Pt2Co2GeSi3 [Pm] by SevenNet-0 (machine-learned potential) => mean atomic volume 14 Å3/atom
S2SiO6 [P21/c] by DFT (LDA) => mean atomic volume 12 Å3/atom
trigonal Ge2NbAsTe5 [No. 156] by rev-vdW-DF2 => mean atomic volume 27 Å3/atom
purple plague (Al2Au) [No. 225] by DFT-PBEsol => mean atomic volume 18 Å3/atom; vs lab value: volume 18.00 Å³/atom (diffraction)
trigonal Bi2Pt [No. 157], -3% biaxial strain in the (0001) plane by DFT-PBE => mean atomic volume 27 Å3/atom; vs lab value: unstrained Bi2Pt (Pa-3): volume 25.08 Å³/atom (diffraction)
rock-salt CsF, at 4 GPa by AM05 => mean atomic volume 24 Å3/atom; vs lab value: CsF (Fm-3m) at ambient pressure: volume 27.11 Å³/atom (diffraction)
rhombohedral BAl5N6 [No. 146] by SevenNet-l3i5 (machine-learned potential) => mean atomic volume 10 Å3/atom
monoclinic Mn5S8 [No. 12] by DFT-PBEsol => mean atomic volume 15 Å3/atom
trigonal SiC [No. 156], +1.2% biaxial strain in the (10-10) plane by DFT-PBEsol => mean atomic volume 11 Å3/atom; vs lab value: unstrained SiC (R3m): volume 10.36 Å³/atom (diffraction)
orthorhombic ordered Hf0.25Ti0.75Si [No. 31], -1% biaxial strain in the (001) plane by DFT (LDA) => mean atomic volume 14 Å3/atom
SnSi5C6 [P3m1], -3% uniaxial strain along [1-100] by MACE-MPA-0 (machine-learned potential) => mean atomic volume 11 Å3/atom
trigonal SnSi2 [No. 156] by PET-OMAD-S (machine-learned potential) => mean atomic volume 24 Å3/atom